Computed values

C4H6N2Te2Ge in Pmmn, No. 59, pressure: 4 GPa
functional: rVV10
volume: 12.9 Å3/atom

B4N2PAs in Pmm2
functional: vdW-DF-cx
volume: 12.4 Å3/atom

TiFe3Cd2 in P4/mmm, No. 123
functional: PET-OMat-S (machine-learned potential)
elastic constant C44: 64.86 GPa
Poisson's ratio from the Hill-averaged bulk and shear moduli: 0.326
polycrystalline longitudinal sound velocity: 4.125 km/s
transverse wave speed cT in a polycrystalline solid: 2.096 km/s
Debye characteristic temperature from elastic data: 281.3 K

Ti5Cu6Al in Immm, No. 71
functional: r²SCAN+rVV10
volume: 13.9 Å3/atom

W2Co3Ag3 in Amm2, No. 38
functional: PET-OMat-S (machine-learned potential)
formation energy from the elements: 0.55 eV/atom

Rh4CuAl5 in P4/mmm, No. 123, (001)-plane biaxial strain: -1.2%
functional: WC
remark: doubtful
density of electronic states g(E) within roughly 0.2 eV on either side of the Fermi level: 0.229 states/eV per atom

SrPtPb6 in P4/mmm, No. 123
functional: MACE-MPA-0 (machine-learned potential)
lowest zone-center optical phonon frequency (negative if imaginary): 19.26 cm^-1

V3GaC in Cmcm, No. 63
functional: r2SCAN
RI at 589 nm: 3.426
RI at 193 nm: 1.966

Ir3Ni2 in I4/mmm, on the lattice of Ir3Rh2
functional: LDA
calculated bandgap energy: 0.00 eV

Ag3Cu in Pmmn
functional: HSE06
calculated bandgap energy: 0.00 eV

Sr2PbO4 in P2_1/c, No. 14, in the Sr2GeO4 lattice
functional: HSE06
calculated bandgap energy: 3.48 eV
measured: unstrained Sr2PbO4 (orthorhombic Pbam): band gap 1.75 eV (powder, 300 K, UV-Vis diffuse reflectance)

Sn3Ge2Si7 in Cm, No. 8
functional: r2SCAN
minimum first-shell distance around Sn: 2.539 angstrom
distance from Sn to its farthest first-shell neighbor: 2.757 angstrom